Calculated properties

SrCaNBr (space group P-3m1), on the lattice of SrCaNI
functional: DFT-HSE06
calculated band gap: 2.67 eV

ZnHf4InC2 (space group No. 187), in the MgHf4InC2 lattice
functional: DFT (LDA)
calculated band gap: 0.00 eV

BaCdOSe (space group No. 186), ε_biax = +1.5% in the (0001) plane, all other strains zero
functional: DD-PBE0
calculated band gap: 2.82 eV

fcc silver, +1.6% [111] uniaxial strain
functional: DFT-HSE06
calculated band gap: 0.00 eV
lab value: unstrained Ag (Fm-3m): band gap = 0 eV (a metal, no gap)

Ta2SiGe3 (space group No. 8)
functional: DFT-PBEsol
calculated band gap: 0.00 eV
lab value: TaGe1.5Si0.5 (alloy): band gap = 0 eV (metallic, no gap)

MgLa2HfO6 (space group No. 146)
functional: RS-DDH
calculated band gap: 6.91 eV

In3Al3As5Sb (space group Cm)
functional: optB88-vdW
calculated band gap: 0.41 eV

VCoSi (space group No. 216)
functional: DFT-r2SCAN
calculated band gap: 0.81 eV

RuAl5 (space group No. 140), in the CoAl5 lattice
functional: DFT-HSE06
calculated band gap: 0.00 eV

Ga2Te2S (space group No. 9)
functional: DD-r2SCANH+SOC
calculated band gap: 2.30 eV

monoclinic wolframite scandium niobate
functional: evGW0@r2SCAN
calculated band gap: 5.59 eV
lab value: optical gap = 4.8 eV (from a fit with excitons, not a Tauc plot, at room temperature, by diffuse reflectance, on a powder)

Sr2Ni2In3Sn3 (space group C2)
functional: vdW-DF3-opt1
calculated band gap: 0.00 eV